Simulation summary

diamond-cubic germanium [No. 227], (001) surface, 14.4 Å thick hydrogen-passivated film by HSE06 => ionization potential 4.89 eV
orthorhombic tridymite (silicon dioxide) [No. 20], (110) surface, d_slab = 13.2 Å by revPBE => ionization potential 6.00 eV [expt.: SiO2 (amorphous): ionisation energy = 9.4 eV]
wurtzite gallium(III) antimonide [No. 186], (11-20) surface, d_slab = 12.8 Å by r2SCAN => ionization potential 4.81 eV [expt.: GaSb (F-43m): ionisation energy = 4.91 eV]
Ga2SeS [No. 156], free-standing 2D crystal, 2 ML by PBE+D3 => ionization potential 5.59 eV
cubic tripotassium antimonide, (110) surface, d_slab = 8.9 Å by PBE => ionization potential 2.85 eV [expt.: K3Sb (phase not stated): ionisation energy = 2.6 eV (film, photoelectric threshold energy, photoemission threshold)]
chalcopyrite AGS, (110) surface, d_slab = 6.1 Å by PBE0@PBE => ionization potential 7.21 eV
yttrium scandium aluminum nitride (YSc2AlN4) [No. 160], (11-20) surface, d_slab = 8.0 Å by PBE => ionization potential 3.62 eV
zinc telluride (ZnTe), (10-10)-oriented film, approximately 11 Å thick by PBEsol => ionization potential 5.16 eV
gallium aluminum arsenide (Ga3AlAs4) [No. 8], (010) surface, d_slab = 6.1 Å by AM05 => ionization potential 5.00 eV
HfSn2Se6 [C2/m], sheet, 2 layers by LDA => ionization potential 6.03 eV
SnGeSeTe [Cm], (010) surface, 8.4 Å film by PBE => ionization potential 4.47 eV
lead dibromide (PbBr2) [No. 166], free-standing 2D crystal, 1 monolayer by LDA => ionization potential 7.25 eV
Ga6Se3Te2S, neutral antisite Te on the Se sublattice (site 1 of 2) in a sheet, supercell of 36 atoms by PBE+D3(BJ) (remark: doubtful) => ionization potential 5.73 eV
rutile titania [No. 136], (100) surface, d_slab = 4.6 Å by r2SCAN => ionization potential 8.39 eV [expt.: TiO2 (P42/mnm): ionisation energy = 7.36 eV (single crystal, (001) face, photoelectron spectroscopy)]
lithium phosphide (LiP5) [No. 33], (100) surface, d_slab = 10.5 Å by HSE06@PBE => ionization potential 4.88 eV
indium(II) selenide (InSe) [No. 160], free-standing 2D crystal, 1 monolayer by TPSS => ionization potential 6.07 eV
Y2Sc2Si3 [P-6m2], (11-20) surface, 4.7 Å film by r2SCAN => ionization potential 3.53 eV
Ga2TeSe [R3m], sheet, 4 layers by PBE+D3(BJ) (remark: doubtful) => ionization potential 5.40 eV
potassium hexafluoroplatinate (K2PtF6) [No. 164], (10-10) surface, d_slab = 15.3 Å by HSE06@PBE => ionization potential 7.41 eV
BiInSe2Te [No. 160], free-standing 2D crystal, 3 ML by r2SCAN+D4 (remark: doubtful) => ionization potential 5.58 eV
lead tin telluride (PbSnTe2), (110)-oriented film, film thickness ~10 Å, {100}-oriented with respect to the parent cubic axes, Ge in place of the outermost Sn by PBEsol => ionization potential 4.56 eV
alpha-PbO2-type SnO2 [Pbcn], (001) surface, 10.5 Å film by PBEsol => ionization potential 7.33 eV [expt.: SnO2 (P42/mnm): ionisation energy = 7.9 eV]
chalcopyrite copper indium selenide, (110) surface, d_slab = 8.2 Å by PBEsol+D3(BJ) => ionization potential 5.05 eV [expt.: CuInSe2 (I-42d): ionisation energy = 5.65 eV (single crystal, (011) face, photoelectron spectroscopy)]
Bi4SeTe5, neutral Te vacancy defect (site 1 of 3) in a sheet, supercell of 20 atoms by PBEsol (remark: doubtful) => ionization potential 4.91 eV
Bi2Te2Se [No. 166], free-standing 2D crystal, 1 monolayer by revPBE+D3 => ionization potential 5.35 eV
palladium(IV) fluoride (PdF4) [No. 109], (100) surface, d_slab = 13.2 Å by PBEsol => ionization potential 8.75 eV
lithium carbodiimide (Li2CN2) [No. 139], (100) surface, d_slab = 3.7 Å by PBE => ionization potential 4.95 eV
InGaNAs [No. 156], (11-20) surface, d_slab = 3.7 Å by PBEsol => ionization potential 5.37 eV
hawleyite (cadmium(II) sulfide), (110) surface, d_slab = 8.3 Å by WC => ionization potential 5.96 eV [expt.: CdS (phase not stated): ionisation energy = 6.7 eV (single crystal, (110) face, 1x1 surface)]
BiSbTe3 [No. 160], free-standing 2D crystal, 2 ML by HSE06 (remark: doubtful) => ionization potential 5.12 eV
Ga2AsSb [R3m], (11-20) surface, 6.3 Å film by PBE => ionization potential 4.77 eV
wurtzite aluminium phosphide [No. 186], (10-10) surface, d_slab = 10.1 Å by HSE06 => ionization potential 6.18 eV